Crystal; Space group; Case; Theory; Remark; Average volume per atom [Å3/atom]; measured
KBaSb; P-62m; -; HSE06 hybrid DFT; -; 41.0; -
Al₆Co₅Mn; Cmmm; -; PET-OMat-S (machine-learned potential); -; 11.7; -
Ti2Mn2VNiAl2; P-4m2; -; DFT (PBEsol); doubtful; 13.1; -
Pb₉Si₂Sn; P4̄m2; -; PET-OMAD-S (machine-learned potential); -; 36.6; -
ordered Zr₀.₅Ti₀.₅O₂; I4̄m2; -; HSE06 hybrid DFT; -; 12.8; -
C₄Cl₆Ge₂O₄Ru; P2₁/c; at 2 GPa; HSE06+D3; -; 19.7; C4Cl6Ge2O4Ru (P21/c) at ambient pressure: volume 22.58 Å³/atom (diffraction)
Ge₂O₄Pt; P2₁/c; -; rev-vdW-DF2; -; 12.2; -
Al₂Mo₄NbPt; Pm; -; r2SCAN+SOC; -; 15.5; -
PtS₈Sn₃; P3̄m1; -; vdW-DF2; -; 24.4; -
Al₃CoNi; Imm2; -; DFT (PBEsol); -; 12.9; -
Mn2NiMoO6; R3; at 8 GPa; DFT (PBEsol); doubtful: it relaxed to a cell whose proportions differ from the given one's by over 8%; 9.0; -
Ba₅Ga₅Sn; P6̄m2; -; DFT-LDA; -; 28.5; -
Co₂CuNi; P2₁/m; +3% uniaxial strain along [100]; DFT (PBEsol); -; 10.7; -
Ag₄Sr; I4/mmm; -0.8% biaxial strain in the (100) plane; PET-MAD-S 1.6 (machine-learned potential); -; 23.0; -
Ag₃CuTe₈Y₄; P4̄; -; DFT (PBEsol); -; 34.6; -
Co5Pd2Ni5; C2/m; -; EAM (force field); -; 11.8; -
Al₆Mn₅; Immm; -; PET-OMat-S (machine-learned potential); -; 13.8; -
CdCsLuTe₃; Cmcm; -; DFT (PBEsol); -; 35.6; volume 36.40 Å³/atom (293 K, diffraction)
GaPt₂Zr; P4₂/mmc; -; r2SCAN meta-GGA; -; 16.7; -
HfW₂; P6₃/mmc; -; SevenNet-0 (machine-learned potential); -; 18.5; HfW2 (Fd-3m): volume 18.28 Å³/atom (diffraction)
Cu₂Mo; I4/mmm; -; SevenNet-0 (machine-learned potential); -; 13.2; -
V2B; I4/mcm; at 5 GPa; DFT (PBEsol); -; 10.1; -
full-Heusler Co₂GeMn; -; +2% biaxial strain in the (111) plane; HISS; doubtful; 14.3; -
CuGa₂S₂Sb; I4̄m2; -; r2SCAN meta-GGA; -; 21.9; -